Calculated properties

According to r2SCANh, the lithium aluminum sulfide LiAlS2 (R-3m) has a theoretical minimum direct band gap of 4.24 eV, a theoretical density of 2.57 g/cm3 and a formation energy with respect to competing phases of 72 meV/atom.
At the DFT (r2SCAN) level, the cesium cadmium platinum chloride Cs2CdPtCl6 (I4/mmm) shows a theoretical density of 4.35 g/cm3, a formation energy with respect to competing phases of 79 meV/atom and a cohesive energy of 3.10 eV per atom.
At the r2SCAN+rVV10 level, Ni2Te3O8 (C2/c) shows a ΔHf of -1.18 eV per atom.
According to DFT (r2SCAN), the magnesium beryllium phosphide MgBe5P4 (P2/m) has a net magnetic moment μ of 0.00 μB per atom.
At the hybrid DFT (HSE06) level, KYSiS4 (P21) shows a theoretical VBM–CBM gap of 3.87 eV.
According to hybrid DFT (HSE06), LiGaS2 (Pna21) has a theoretical VBM–CBM gap of 4.30 eV. Experimentally, it has an optical gap of 4.02 eV (at 80 K, from a Tauc plot of absorption, on a single crystal).
At the DFT (PBE) level, ScNiAl2 intermetallic (Pnma) shows a theoretical density of 4.07 g/cm3, a formation energy with respect to competing phases of 45 meV/atom, a cohesive energy of 4.55 eV per atom and a D(EF) of 0.62 per eV per atom.
According to RPBE, Pt2C2O2Cl3 (Cm) (compare: mixture) has a RPBE band gap of 1.06 eV.
At the DFT (r2SCAN) level, the sodium copper iron oxide NaCuFe4O8 (R3m) shows a net magnetic moment μ of 0.86 μB per atom.
At the DFT (r2SCAN) level, the tantalum niobium nitride TaNbN (P31m) shows a B0 of 286 GPa.
At the an optimally tuned hybrid (PBE-based) level, rhombohedral CsGeBr3 (R3m) shows a tuned percentage of short-range HF exchange of 41.2 % and a spread of the Wannier function used for tuning of 1.93 Å².
According to DFT (r2SCAN), YOs2 intermetallic (Fd-3m) has a theoretical density of 14.51 g/cm3, a formation energy with respect to competing phases of 44 meV/atom, a cohesive energy of 7.07 eV per atom and a D(EF) of 1.05 per eV per atom.
According to hybrid DFT (HSE06), the calcium thorium selenide CaThSe3 (R-3) has a theoretical VBM–CBM gap of 3.36 eV.
According to DFT (r2SCAN), YPaPt2 intermetallic (Pmn21) has a net magnetic moment μ of 0.00 μB per atom.
According to r2SCAN+U, the lithium copper iron oxide Li7CuFe2O10 (P-1) has a V/N of 8.5 Å³ per atom.
At the DFT (r2SCAN) level, Cs2SF6 (Fm-3m) shows a net magnetic moment μ of 0.00 μB per atom.
According to DFT (r2SCAN), Ac2Pt3Si (R-3m) has a ΔHf of -0.94 eV per atom.
According to DFT (r2SCAN), MgIn2Se4 (C2/m) has a theoretical density of 4.80 g/cm3, a formation energy with respect to competing phases of -16 meV/atom and a cohesive energy of 3.31 eV per atom.
At the r2SCAN+rVV10 level, NiMn2S3 (P63/mcm) shows a V/N of 16.0 Å³ per atom.
At the r2SCAN+rVV10 level, the manganese iron sulfide Mn5Fe2S8 (I-4m2) shows a largest atom-resolved magnetic moment of 4.08 Bohr magnetons, a magnetization of 0.19 T and a FM stabilisation energy against the most favourable competing order of -359 meV per magnetic atom.
At the DFT (r2SCAN) level, the rubidium holmium oxide RbHoO2 (R-3m) shows a V/N of 16.8 Å³ per atom. As measured, it has a volume of 16.76 Å³/atom (diffraction).
According to DFT (PBE), Y4NiGa12 intermetallic (Im-3m) has a theoretical density of 6.52 g/cm3, a formation energy with respect to competing phases of -7 meV/atom, a cohesive energy of 3.69 eV per atom and a D(EF) of 0.16 per eV per atom.
According to hybrid DFT (HSE06), the strontium lutetium tantalum oxide Sr2LuTa3O11 (P63/m) has a V/N of 12.6 Å³ per atom.
According to r2SCAN+rVV10, the lithium beryllium nitride LiBeN (P63mc) has a V/N of 8.2 Å³ per atom. When LiBeN (P21/c) is measured, the volume is 8.58 Å³/atom (diffraction).
According to DFT (r2SCAN), Ge2AsP3 (Pnma) has a theoretical density of 3.73 g/cm3 and a cohesive energy of 3.49 eV per atom.
According to DFT (r2SCAN), the cesium lead bromide CsPbBr3 (Cmcm) has a theoretical density of 4.96 g/cm3, a formation energy with respect to competing phases of 8 meV/atom and a cohesive energy of 2.99 eV per atom. Experiment gives CsPbBr3 (orthorhombic, Pnma) a density of 4.87 g/cm³ (300 K).
According to DFT (r2SCAN), ZrTc2 intermetallic (Fd-3m) has a ΔHf of -0.33 eV per atom.
At the DFT (PBE) level, BaMg2Sn2 intermetallic (P4/nmm) shows a net magnetic moment μ of 0.00 μB per atom.
At the DFT (r2SCAN) level, TiFeCo2 intermetallic (P4/mmm) shows a V/N of 12.4 Å³ per atom.
At the DFT (r2SCAN) level, ordered Ba1.5Ca0.5SiO4 (P-3m1) shows a theoretical VBM–CBM gap of 5.48 eV.
According to DFT (r2SCAN), the lutetium iridium boride Lu2Ir3B6 (Cmmm) has a theoretical density of 12.93 g/cm3, a formation energy with respect to competing phases of 14 meV/atom, a cohesive energy of 6.81 eV per atom and a D(EF) of 0.21 per eV per atom.
At the DFT (r2SCAN) level, Mo3CP (Cmcm) shows a net magnetic moment μ of 0.00 μB per atom.